Simulation summary

We ran HSE06+D3(BJ) on HfZrSnS₆ (space group R3̄) and found that its calculated energy gap is 1.36 eV.
We ran DFT-PBEsol on WB₂ (space group P6/mmm) (lattice parameters set to MnB₂ values) and found that its calculated energy gap is 0.00 eV. Measurements on unstrained WB2 (P63/mmc) find a band gap of 0 eV (metallic, no gap).
We ran DFT-HSE06 on Mg₅Ni₃O₈ (space group R3̄m) (up-up-down spin configuration) and found that its calculated energy gap is 4.85 eV.
We ran evGW0@r2SCAN on C₅H₆N₂O₅ (space group P1̄) (under an applied pressure of 6 GPa) and found that its calculated energy gap is 4.79 eV.
We ran DFT-HSE06 on Au₅SnSb (space group P4/mmm) and found that its calculated energy gap is 0.00 eV.
When CsReCl₆ (space group R3̄m) is calculated with DFT-r2SCAN, the calculated energy gap is 0.00 eV.
We ran DFT-PBEsol on CdZn3GeO6 (space group R3m) and found that its calculated energy gap is 0.00 eV.
When Pd₅ZnBi (space group P4/mmm) (+3% biaxial strain parallel to (001)) is calculated with DFT-HSE06, the calculated energy gap is 0.00 eV.
We ran HISS+SOC on La₂Si₂O₇ (space group C2/m) and found that its calculated energy gap is 7.05 eV.
When β-AgGaO₂ (+1% biaxial strain parallel to (100)) is calculated with DFT-HSE06, the calculated energy gap is 1.83 eV. Experimentally, unstrained AgGaO2 (β, cristobalite structure, Pna21) has a band gap of 2.18 eV.
When B1 AlN (under uniaxial strain of -1% in the [110] direction) is calculated with SCAN+rVV10, the calculated energy gap is 5.54 eV. As measured, unstrained AlN (adamantine, P63mc) has a band gap of 6.2 eV (300 K).
When LaCdPSe (space group R3̄m) is calculated with DFT-PBEsol (remark: doubtful: two programs disagree under PBEsol), the calculated energy gap is 0.58 eV.